First-principles data

formula; space group; system; theory; remark; result; experiment
In3GaPSb3; #160; -; r2SCAN; -; density of states within about 0.2 eV of the Fermi energy 0.030 states/eV per atom; -
Y5SiSe5; #12; (100)-oriented surface, 18.2 Å slab; MS-B86bl; -; vacuum work function 3.09 eV; -
MgCdHgTe3; #8; -; PBEsol; -; CBM effective mass 0.07 m_0; -
TiV2Nb2Cr2; #12; -; LDA; doubtful: it includes the strain energy of another functional's geometry; ΔE_mix vs. C2/m Ti3Nb2Cr2 and C2/m V3Nb2Cr2 -5.932 meV/atom; -
Rh8Al7Sb; Fd-3m; far pair; rev-vdW-DF2; -; density of states within about 0.4 eV of the Fermi energy 0.566 states/eV per atom; -
Cu2In2S3Te; #5; -; PET-MAD-S 1.6 (machine-learned potential); -; ΔEf -0.56 eV atom⁻¹; -
inverse Heusler Mn2CoGe; F-43m; -; PBEsol; doubtful; unit cell dimension a 5.664 Å; a = 5.8 Å (polycrystal, powder XRD)
La4InGa2; R-3m; Si substituting for In, 1 in 4; SG4; -; density of states within about 0.4 eV of the Fermi energy 0.990 states/eV per atom; -
Mn2SnF6; #162; (11-20)-oriented surface, 5.5 Å slab; HSE06; -; specific surface energy 0.23 J m⁻²; -
HoTl3; Pm-3m; (111) surface, 5.4 Å film; r2SCAN; doubtful: it includes the strain energy of another functional's geometry; specific surface energy 0.51 J m⁻²; -
La2WO6; P21/c; Cl substituting for O (site 2 of 3), 4.17% Cl; r2SCAN; doubtful: differences from other cells or methods may come from unequal k-meshes, smearings or other settings; largest on-site spin moment 0.396 μ_B; -
Ir2RhCo3; #156; -; vdW-DF-C09; -; "density of states within about 0.2 eV of the Fermi energy 1.205 states/eV per atom; spin polarization near the Fermi level -27.03 %; largest on-site spin moment 1.657 μ_B"; -
La3Ag2Al4; -; (001) film, about 8 Å thick (on the ordered crystal's own axes), with Zn for the outermost Al; HSE12s; -; vacuum work function 3.03 eV; -
Ca2SnSiO6; #12; -; HSE06; -; V/N 10.7 Å³/atom; -
MgCd3S2Se2; #160; (11-20)-oriented surface, 4.2 Å slab; PBEsol; -; calculated minimum direct energy gap 2.267 eV; -
Ta2WMoP4; #187; neutral H in an interstitial position, 32-atom host supercell, chemical potentials taken from the elemental phases; OFR2; doubtful: it includes the strain energy of another functional's geometry; ΔEf 0.10 eV; -